InTe (P63/mmc), -1.2% biaxial strain in the (0001) plane
functional: PBE+D3(BJ)
atomic volume: 34.7 Å^3/atom
measured: unstrained InTe (Fm-3m): volume = 29.22 Å³/atom (diffraction)

L10 PdFe, spins ferromagnetic
functional: DFT (LDA)
total magnetic moment per atom: 1.61 μB/atom
measured: PdFe (alloy, Fm-3m): saturation moment per atom = 1.685 μB (magnetic induction)

Sn3C (R3m)
functional: MACE-MPA-0 (machine-learned potential)
atomic volume: 23.9 Å^3/atom

ZrMoO5 (Pm), +1% biaxial strain in the (010) plane, other dimensions held
functional: DFT-PBE
remark: doubtful: the k-points may have missed a band edge, or a crossing of bands
average electron effective mass: 0.75 m0

Ba4PbZr5O15 (P4/mmm)
functional: DFT-PBE
calculated direct band gap: 3.287 eV

YAlSe3 (Imma)
functional: SevenNet-0 (machine-learned potential)
E_f: -1.18 eV/atom

Pb3C2Ge (Imm2)
functional: PBE+D3(BJ)
D(E) averaged from about 0.2 eV below to about 0.2 eV above EF: 0.163 states/eV per atom

NiCo5Pd2 (P3m1), -1.5% biaxial strain in the (0001) plane
functional: EAM (force field)
atomic volume: 12.0 Å^3/atom

cubic strontium dichloride, started as Pbcn
functional: DFT-PBE
remark: doubtful: it includes the strain energy of another functional's geometry
total-energy difference E − E_Pnnm: -18.98 meV/atom

h-scandium mononitride
functional: HSE06+D3(BJ)-ATM
calculated energy band gap: 1.52 eV
measured: ScN (Fm-3m): band gap = 0.9 eV

MoWO6 (P4/mmm), +0.5% biaxial strain in the (001) plane
functional: DFT-PBE
lowest zone-center optical phonon frequency (negative if imaginary): -407.9 1/cm

hexagonal GeSb4Te7 (P-3m1)
functional: rev-vdW-DF2
calculated density: 6.341 g/cm3
mean nearest-neighbour distance: 3.032 Å
lattice parameter a: 4.307 Å
c-axis lattice parameter: 23.68 Å
avg. NN distance at the Sb site (6 neighbors): 3.108 Å
measured: density = 6.503 g/cm³ (trigonal, calculated from lattice parameters), a = 4.21, c = 23.65 Å (hexagonal)